DFT results

With r2SCAN, we obtain for the (131) surface of Co2NiPt3 in Cmmm a surface energy γ of 2.03 J m-2.

With r²SCAN+rVV10, we obtain for the (110) surface plane of chalcopyrite copper aluminum ditelluride a VBM depth below vacuum of 5.20 eV.

With r²SCAN+U, we obtain for triclinic VW11O33 in P1 a mass per unit volume of 6.98 g/cm³, a formation energy with respect to competing phases of 44 meV atom⁻¹ and a DOS at the Fermi level of 0.05 per eV per atom.

With r2SCAN, we obtain for tetragonal FeCo8 in I4/mmm a mean atomic volume of 11.0 Å^3/atom.

With r²SCAN+U, we obtain for cubic Ac4FeAl3O12 in Im-3m a largest atom-resolved magnetic moment of 3.99 μ_B, a saturation magnetization of 0.00 T and an energy change from FM to the most stable non-FM ordering of -1 meV per magnetic atom.

With r²SCANh, we obtain for tetragonal BaRu2Zn9 in I41/amd a computed bandgap of 0.00 eV.

Calculations on rhombohedral Tl7Ru8O28 in R-3m with r2SCAN yield a mass per unit volume of 8.42 g/cm³, a formation energy with respect to competing phases of 1 meV atom⁻¹, an E_coh of 4.38 eV/atom and a DOS at the Fermi level of 0.32 per eV per atom.

Calculations on orthorhombic PbF3 in Pmn21 with r²SCAN with spin-orbit coupling yield an overall single-axis fraction of the CBM spin texture (r2SCAN) of 64 % and a valley splitting at the valence band maximum (r2SCAN) of 0.000 meV.

Calculations on Ta3V2Si3B in P63/mcm with LDA yield a mass per unit volume of 10.48 g/cm³, a formation energy with respect to competing phases of -33 meV atom⁻¹ and a DOS at the Fermi level of 0.53 per eV per atom.

Calculations on tetragonal Zr2NbVSi2 in P-4m2 with r2SCAN (remark: the magnetic order is undecided) yield a largest atom-resolved magnetic moment of 0.31 μ_B, a saturation magnetization of 0.00 T, a Fermi-level spin polarization magnitude of 0.00 % and an energy change from FM to the most stable non-FM ordering of -1 meV per magnetic atom.

With r2SCAN, we obtain for cubic dimanganese antimonide in F-43m a mass per unit volume of 6.59 g/cm³, a formation energy with respect to competing phases of 31 meV atom⁻¹, an E_coh of 3.13 eV/atom and a DOS at the Fermi level of 0.64 per eV per atom. In the lab, Mn2Sb (tetragonal, P4/nmm) shows a density of 7 g/cm³ (298 K).

Calculations on MnTi3O6 in I41/amd with r2SCAN yield a heat of formation of -2.95 eV/atom.

With r²SCAN+U, we obtain for monoclinic Zn4Fe2O7 in P2/m an average surface energy of the equilibrium crystal shape of 0.44 J m-2, a fraction of the Wulff shape covered by the predominant {hkl} family of 38 %, a Wulff shape flatness of 1.47, a Wulff shape elongation of 1.94, an equilibrium crystal shape (ECS) sphericity Ψ of 0.80 and a formation energy of a 5-nanometer particle of -1.500 eV/atom.

Calculations on the (100) surface of RuTeSe in P213 with r²SCAN+rVV10 yield a surface energy γ of 1.21 J m-2.

With r²SCAN+rVV10, we obtain for monoclinic Mo2Si2Te7 in C2 a net magnetization of 0.00 Bohr magnetons per atom.

Calculations on rhombohedral AlTa4S8 in R3m with HSE06 yield a computed bandgap of 0.46 eV.

Calculations on LiMgZn12AlGeF32 in P1 with r²SCAN+rVV10 yield a net magnetization of 0.00 Bohr magnetons per atom.

Calculations on the (010) surface of Cu4BeSi2S7 in Cc with r2SCAN yield a VBM depth below vacuum of 4.81 eV.

With r2SCAN, we obtain for tetragonal NaYRu3Si3 in P4/nmm a bulk modulus B_0 of 94 GPa.

With r2SCAN, we obtain for α-eucryptite (LiAlSiO4) a mean atomic volume of 11.2 Å^3/atom. Experimentally, LiAlSiO4 (R3) has a volume of 11.38 Å³/atom (diffraction).

With r²SCAN+rVV10, we obtain for trigonal HgSb2O6 in P-31m a mean atomic volume of 13.1 Å^3/atom.

With r2SCAN, we obtain for Li2Sr3Mg2Al2N6 in Cm a shear modulus of 75 GPa and a Young's modulus of elasticity of 182 GPa.

Calculations on Y3Rh4 in R-3 with r2SCAN yield a computed bandgap of 0.00 eV.

With r²SCAN+U, we obtain for Ni(NO3)2 in I41/a a mass per unit volume of 2.45 g/cm³ and a formation energy with respect to competing phases of 46 meV atom⁻¹.